Compound & Symmetry & Theory & Calculated energy gap [eV] & lab value \\
\hline
spinel tin nitride & Fd3̄m & DFT-HSE06 & 1.71 & band gap 1.55 eV (γ, spinel) \\
LuTiO3Br & C2/m & DFT-r2SCAN & 3.10 & - \\
orthorhombic Ba₃GeO₄ & Pmn2₁ & DD-r2SCANH with spin-orbit coupling & 4.46 & - \\
orthorhombic TaCuS₃ & Pnma & HSE06+D3 & 1.15 & band gap 1.24 eV (photoluminescence) \\
Mg2Pd2Ga & Immm & DFT-r2SCAN & 0.00 & - \\
orthorhombic AlCu₂Se₃ & Imm2 & r2SCAN+rVV10 & 0.00 & - \\
tetragonal Ga₂CuAsS₂ & I4̄m2 & DFT-HSE06 & 1.14 & - \\
cubic PbHfO3 & Pm-3m & DD-RSH-CAM with spin-orbit coupling & 3.57 & PbHfO3 (perovskite, Pbam): band gap 3.4 eV (optical measurement) \\